Calculated properties

crystal & space group & case & functional & volume [Å³/atom] & lab value \\
\hline
K2CaZnF6 & Fm-3m & - & BEEF-vdW & 16 & - \\
Ta$_2$CoAl$_3$ & R$\bar{3}$m, No. 166 & 2.5 GPa & BEEF-vdW & 15 & - \\
MgYAuGa & F$\bar{4}$3m, No. 216 & under uniaxial strain of +1% in the [110] direction & LDA & 19 & - \\
Li$_3$PS$_4$ (lithium tetrathiophosphate) & I$\bar{4}$2m, No. 121 & - & r2SCAN+D3(BJ) & 19 & - \\
Ga$_2$B$_2$NAs$_3$ & Cm, No. 8 & - & PBEsol & 15 & - \\
HfV3S3Se5 & P3m1 & - & r2SCAN+D3(BJ) & 21 & - \\
Ag$_2$Si & P4/nmm, No. 129 & - & vdW-DF3-opt1 & 17 & - \\
GeSi$_2$ & P3m1, No. 156 & under uniaxial strain of +2.4% in the [0001] direction & Tersoff (force field) & 21 & - \\
AlIn$_3$S$_4$ & Pm$\bar{3}$m, No. 221 & - & PBEsol & 21 & - \\
VNi2Si3 & P-4m2 & - & PBEsol & 13 & - \\
Ba$_4$CaTe$_5$ & R$\bar{3}$m, No. 166 & - & HSE06 & 41 & - \\
CsYSSe & R3m, No. 160 & - & PET-OMAD-S (machine-learned potential) & 29 & - \\
NbMo & Cmmm, No. 65 & - & PBEsol & 16 & - \\
Ga$_3$AlP$_4$ & P$\bar{4}$m2, No. 115 & -0.75% (001) biaxial strain & GFN1-xTB (tight binding) & 22 & - \\
Cu$_2$O (red copper oxide) & Pn$\bar{3}$m, No. 224 & under uniaxial strain of +1.5% in the [111] direction & LDA+U & 12 & unstrained Cu2O (Pn-3m): volume 12.96 Å³/atom (diffraction) \\
Li5CdCu4 & Cmmm & - & PBEsol & 14 & - \\